Computed values

At the r²SCAN level, Pd2As [P-62m] shows a bulk modulus of 153 GPa.

According to r²SCAN, zinc hexafluorotitanate [No. 148] has a theoretical band gap of 4.66 eV.

At the r²SCAN level, Hg3BeSe4 [I-42m] shows a density of 7.48 g/cm³, an energy above competing phases of 29 meV/atom and a cohesive energy of 2.31 eV/atom.

According to r²SCAN, orthorhombic perovskite lanthanum indate has a mean linear thermal expansion at 300 K in the full quasi-harmonic approximation by r2SCAN of 8.1 10⁻⁶/K and a share of the positive part of the expansion at 300 K that modes with a negative Grüneisen parameter cancel, by r2SCAN of 0.00 %. When it is measured, the linear thermal expansion coefficient is 8.4 10⁻⁶/K (polycrystal, 300 to 1100 K, quartz dilatometer).